DFT results

At the DD-PBE0 level, HgS₅Zn₄ in I4̄ shows a calculated largest gap near EF of 2.639 eV and a calculated electronic gap between occupied and empty levels of 2.639 eV.

According to r2SCAN, Ni replacing Cu in copper(I) hexafluoroantimonate in P3̄1c (1/6 substitution) has an a of 5.131 Å, a c of 9.688 Å, an avg. dopant–NN distance (6 neighbors) of 2.026 Å and a volume change per atom of -1.670 %.

At the rMS-RPBEl level, the (100) surface of AlHfNbO₆ in P4₂nm (t_film = 9.3 Å) (remark: doubtful: it includes the strain energy of another functional's geometry) shows a surface formation energy of 0.87 J m⁻².

At the HSE06 level, vanadium replacing W in HK₃OS₄W in Pmn2₁ (1/4 substitution) shows a calculated largest gap near EF of 2.313 eV, a calculated electronic gap between occupied and empty levels of 0.973 eV, a total spin magnetic moment of the cell of 1 μ_B and a largest on-site spin moment of 0.268 μ_B.

According to r2SCAN, C₂Mo₃N₂Zr in C2/m has a DOS near EF (about ±0.2 eV) of 0.229 states/eV per atom.

At the DD-RSH-CAM level, Zn substituting for B in LiBaBO3 in P21/c (25% Zn) shows a calculated electronic gap between occupied and empty levels of 4.212 eV, a total spin magnetic moment of the cell of 1 μ_B and a largest on-site spin moment of 0.668 μ_B.

According to r2SCAN, Ag replacing Pt in MnPt₂Zr in I4/mmm (1/16 substitution) has a DOS near EF (about ±0.4 eV) of 0.590 states/eV per atom, a spin polarization near the Fermi level of -34.14 %, a total spin magnetic moment of the cell of 32.65 μ_B and a largest on-site spin moment of 4.103 μ_B.

At the r2SCAN level, Sn replacing Ti (site 3 of 3) in Se₃Ti₂ in R3̄ (dopant: Sn, 6.25%) shows an a of 6.343 Å, a c of 17.92 Å, an avg. dopant–NN distance (6 neighbors) of 2.737 Å and a volume change per atom of 2.286 %.

At the r2SCAN+SOC level, ClCs₂I₅Nb in I4mm shows a DOS near EF (about ±0.4 eV) of 0.750 states/eV per atom.

According to PET-OMat-S (machine-learned potential), AlNi₈ in I4/mmm has a formation enthalpy of -0.18 eV/atom.

At the r2SCAN level, F₆MoSr in R3̄ shows an a of 6.209 Å and a c of 14.95 Å.

At the LDA+SOC level, CaMgO₆Ru₂ in P312 (remark: not the ground state; doubtful: it includes the strain energy of another functional's geometry) shows a mixing enthalpy with respect to P6322 CaRuO₃ and P6322 MgRuO₃ of 17.12 meV atom⁻¹.

At the PBEsol level, MnGaGe in P4/nmm shows an a of 3.879 Å and a c of 5.745 Å. In experiments on MnGaGe (P4/nmm), a = 3.963, c = 5.895 Å (Cu2Sb type).

At the r2SCAN level, B-tantalum(V) oxide shows a V/N of 12.0 Å³/atom. As measured, Ta2O5 (Pmmm) has a volume of 12.73 Å³/atom (diffraction).

According to PBEsol+DMFT, Al replacing Mo in a sheet of molybdenum ditelluride (dopant: Al, 11.1%) has a maximum dynamically screened moment of a d shell in the paramagnetic state of 0.275 μ_B and a largest instantaneous d-shell magnetic moment of 1.813 μ_B.

According to HSE06, the (010) surface of Ga₂In₃P₅ in Imm2 (t_film = 10.1 Å) has a calculated minimum vertical band gap of 1.880 eV.